Computed values

When a tetragonal YNi9Zn2(001) slab in No. 127 is calculated with r2SCAN, the adsorption energy of whole H2S in r2SCAN is -0.92 eV.
We ran r2SCAN on a monoclinic ordered Tl3Te1.5S0.5(001) slab in No. 12 and found that its surface energy is 0.13 J/m².
When monoclinic YNi3Ge2 in No. 12 is calculated with r2SCAN, the energy of formation is -0.62 eV per atom.
When rhombohedral BNT in No. 146 is calculated with r2SCAN, the net moment is 0.00 μB per atom.
When tetragonal LiMgPtAl in No. 129 is calculated with r2SCAN, the energy of formation is -0.79 eV per atom.
When a cubic YGe64(100) slab in No. 215 is calculated with r2SCAN, the surface energy is 0.96 J/m².
When a trigonal barium metatantalate(0001) slab in No. 162 is calculated with r2SCAN (remark: about 2.6 eV more on a face of like energy), the semilocal electron affinity is -0.20 eV and the semilocal ionisation energy is 4.68 eV.
We ran r2SCAN on monoclinic Ta2V3C4 in No. 12 and found that its energy of formation is -0.59 eV per atom.
When the (041) surface of Cu5Ge2 in Cmcm is calculated with r2SCAN, the surface energy is 1.02 J/m².
When monoclinic stannous monofluorophosphate in No. 14 is calculated with r2SCAN+rVV10, the volume is 14.5 Å³ per atom. Measurements on it find a volume of 14.88 Å³/atom (diffraction).
When monoclinic La2Ni2I in No. 12 is calculated with r2SCAN+rVV10, the net moment is 0.00 μB per atom.
We ran r2SCAN on thallium indium sulfide-III and found that its computed band gap is 0.67 eV. In the lab, TlInS2 (C2/c) shows a band gap of 2.2 eV (indirect).